{"compound": "SnSi4", "space_group": "I-4m2", "system": "on the lattice of GeSi4", "method": "HISS", "theoretical E_gap [eV]": 0.74}
{"compound": "MgGeN2", "space_group": "R3m", "system": "+1% biaxial strain in the (10-10) plane", "method": "DFT-PBEsol", "remark": "doubtful: the gap is so narrow that the bands may be crossed or inverted", "theoretical E_gap [eV]": 0.13, "measured": "MgGeN2 (Pna21): band gap 4.28 eV (film, optical transmittance)"}
{"compound": "ScSb3Se2Te4", "space_group": "R3m", "method": "HSE06+D3(BJ)", "theoretical E_gap [eV]": 0.49}
{"compound": "AlGa2N5Sc2", "space_group": "R3m", "system": "at 3 GPa", "method": "DD-r2SCANH", "theoretical E_gap [eV]": 1.98}
{"compound": "HfMoGe", "space_group": "Pnma", "system": "+3% biaxial strain in the (100) plane", "method": "r2SCAN+SOC", "theoretical E_gap [eV]": 0.00}
{"compound": "double perovskite BiCl6Cs2In", "method": "evGW0@r2SCAN", "theoretical E_gap [eV]": 2.79}
{"compound": "Br3ClH2Sc2", "space_group": "P3m1", "method": "rev-vdW-DF2", "theoretical E_gap [eV]": 2.69}
{"compound": "CNb3", "space_group": "Cmcm", "system": "on the lattice of V3C", "method": "DFT-HSE06", "theoretical E_gap [eV]": 0.00}
{"compound": "As4Ga3In", "space_group": "Pmm2", "method": "DFT-PBEsol", "remark": "doubtful: the gap is so narrow that the bands may be crossed or inverted", "theoretical E_gap [eV]": 0.08, "measured": "In0.25Ga0.75As (alloy, F-43m): band gap 1.18 eV (film, strained on GaAs, optical measurement)"}
{"compound": "Al2As3In2Sb", "space_group": "R3m", "system": "+1% uniaxial strain along [1-100]", "method": "HISS", "theoretical E_gap [eV]": 0.61}
{"compound": "Mg2CdZnO4", "space_group": "P-4m2", "method": "vdW-DF-cx", "theoretical E_gap [eV]": 1.40}
{"compound": "CNNbV", "space_group": "P-6m2", "method": "MN15-L", "theoretical E_gap [eV]": 0.00}
{"compound": "LiRhS2", "space_group": "P-3m1", "method": "DFT-HSE06", "theoretical E_gap [eV]": 1.91}
{"compound": "As4GeHg2Sn", "space_group": "I-4", "method": "MS-B86bl", "theoretical E_gap [eV]": 0.00}
{"compound": "pseudowollastonite-type strontium metasilicate", "system": "+3.6% biaxial strain in the (001) plane, other dimensions held", "method": "DD-r2SCANH", "theoretical E_gap [eV]": 8.30}
{"compound": "Hg2Cd3S3Te2", "space_group": "R3m", "method": "r2SCAN+rVV10+SOC", "remark": "doubtful: so small a gap may close between the k-points", "theoretical E_gap [eV]": 0.04}
{"compound": "zinc blende beryllium telluride", "method": "DFT-PBEsol", "theoretical E_gap [eV]": 1.84, "measured": "band gap 2.8 eV"}
{"compound": "Au2CuSn", "space_group": "P4/mmm", "method": "HISS+SOC", "theoretical E_gap [eV]": 0.00}
{"compound": "AlAs2Ga3Sb2", "space_group": "Pmm2", "method": "rev-vdW-DF2", "theoretical E_gap [eV]": 0.00}
{"compound": "Ca3N8Ru2Sr5", "space_group": "P1", "method": "DFT-HSE06", "theoretical E_gap [eV]": 0.95}
{"compound": "InNaS2", "space_group": "R3m", "method": "WC", "theoretical E_gap [eV]": 1.79, "measured": "InNaS2 (R-3m): band gap 2.3 eV"}
{"compound": "magnesium carbonate (MgCO3)", "space_group": "P321", "system": "-2% uniaxial strain along [0001]", "method": "MS0", "theoretical E_gap [eV]": 5.75}
{"compound": "C3GeSi4", "space_group": "I-42m", "method": "DFT-PBEsol", "theoretical E_gap [eV]": 0.00}
{"compound": "O7P2Te2", "space_group": "C2/m", "method": "DFT-HSE06", "theoretical E_gap [eV]": 2.65}